- hcp silver (P6₃/mmc, #194): GFN1-xTB (tight binding) volume per atom 19 Å³/atom; vs observed: volume = 17.81 Å³/atom (diffraction)
- Cu2Pt (Immm): PET-OMat-S (machine-learned potential) volume per atom 13 Å³/atom
- CuO₆SbSr₂ (Fm3̄m, #225): SevenNet-0 (machine-learned potential) volume per atom 13 Å³/atom
- hexagonal diamond silicon (P6₃/mmc, #194): r2SCAN volume per atom 20 Å³/atom; vs observed: Si (Fd-3m): volume = 20.02 Å³/atom (298 K, diffraction)